MACE-MPA-0 (machine-learned potential) run on rock-salt CdO finished: volume = 13.6 Å³/atom; vs measured: volume 12.94 Å³/atom (diffraction)
DFT (PBEsol) run on Ga2Al2P3As (Amm2), +1.8% [001]/[010] shear strain (remark: without LO-TO splitting) finished: top optical phonon = 428 cm-1
DFT (PBE) run on β-Ge3N4 (P63/m), +3% equibiaxial strain in (0001), other strain components zero finished: mean electron mass = 0.21 m_e
MACE-MPA-0 (machine-learned potential) run on Sr2CaTa3O9 (Cmmm) (remark: without LO-TO splitting) finished: top optical phonon = 635 cm-1
CHGNet 0.3.0 (machine-learned potential) run on CdI2-type PdTe2, (0001)-plane biaxial strain: +1.2% finished: energy relative to the unstrained cell = 0.367 meV/atom, mean in-plane stress, positive in tension = 0.252 GPa
DFT (PBE) run on Ga3P2As (P3m1) finished: density = 4.399 g/cm³, mean distance to the nearest neighbour = 2.399 Å, lattice constant a = 3.948 Å, lattice constant c = 9.675 Å, mean distance from the Ga site to its 4 nearest neighbours = 2.419 Å
MACE-MPA-0 (machine-learned potential) run on LiLaMo2O8 (I-4) finished: volume = 14.0 Å³/atom
DFT-LDA run on naquite (FeSi) finished: energy of formation = -0.71 eV/atom; vs measured: formation enthalpy -78.8 kJ/mol (298.15 K)
DFT (PBEsol) run on Al2BN3 (P63mc) finished: mean electron mass = 0.50 m_e
DFT (PBE) run on HfZrTi2O8 (C222), +1.6% uniaxial strain along [001] (remark: doubtful) finished: hole mass (harmonic mean over directions) = 2.541 m_e
DFT-LDA run on AgGaSSe, two-dimensional (2D) nanosheet finished: density of states within about 0.2 eV of the Fermi level = 0.655 states/eV per atom
DFT-LDA run on CoI2 (P-3m1) finished: volume = 24.6 Å³/atom